DFT results

crystal & space group & case & experiment & method & remark & result \\
\hline
wurtzite copper monochloride & P6$_{3}$mc, #186 & -2% [11$\bar{2}$0] uniaxial strain & - & GFN1-xTB (tight binding) & - & strain energy per atom 0.921 meV per atom; uniaxial stress σ (positive in tension) -0.693 GPa \\
F3 Li1 Ta1 & P6$_{3}$/mmc, #194 & - & - & AM05 & - & calculated E$_{g}$ 0.00 eV \\
tetrachlorotitanium (TiCl$_{4}$) & P2/c, #13 & - & - & PBE+D3(BJ) & - & lowest zone-centre optic mode frequency (negative when imaginary) 46.32 cm-1; average high-frequency dielectric constant 3.982; long-wavelength refractive index n$_{∞}$ averaged over polarisation directions 1.995 \\
Li3 O6 Ti2 V1 & C2/m, #12 & - & - & PBE+U & - & formation energy from the elements -2.84 eV atom⁻¹ \\
magnesium metaniobate (MgNb$_{2}$O$_{6}$) & P$\bar{4}$2$_{1}$m, #113 & - & MgNb2O6 (Pbcn): optical gap = 4.2 eV (single crystal, 15 K, optical absorption edge) & GGA-PBE & - & calculated E$_{g}$ (direct) 2.598 eV \\
bismuth indate (BiInO$_{3}$) & R32, #155 & [1$\bar{1}$00]–[11$\bar{2}$0] shear strain: +1.5% & - & GGA-PBEsol & - & avg. NN distance r$_{NN}$ 2.221 angstrom; shortest bond length from Bi to its first coordination sphere 2.288 angstrom; longest Bi–neighbour distance in the first coordination sphere 2.477 angstrom \\
N5 Nb1 Ti3 Zr1 & I4mm, #107 & under biaxial strain of -1.2% in the (001) plane & - & r²SCAN & - & ε$_{⊥}$ (normal to the (001) plane) 0.564 % \\
Bi2TeSe & P3m1 & - & - & GLLB-SC & doubtful: the gap is so narrow that the bands may be inverted & CBM effective mass 0.25 mₑ \\
Re1 S4 Sn1 & Imma, #74 & - & - & GGA-PBE & - & total magnetic moment per atom 0.06 μB per atom \\
ordered Sc$_{0.75}$In$_{0.25}$N & Fmmm, #69 & - & - & GGA-PBEsol & - & density 5.491 g/cm^3; avg. NN distance r$_{NN}$ 2.229 angstrom; a-axis lattice constant 6.369 angstrom; unit-cell parameter b 9.079 angstrom; lattice parameter c 12.79 angstrom \\
cadmium monosulfide (CdS) & P6$_{3}$mc, #186 & - & CdS (F-43m): volume = 24.81 Å³/atom (diffraction) & BLYP+D3 & - & atomic volume 25.3 A^3/atom \\
YLaTaNbO8 & P2 & - & - & MACE-MPA-0 (machine-learned potential) & - & bulk modulus 137 GPa \\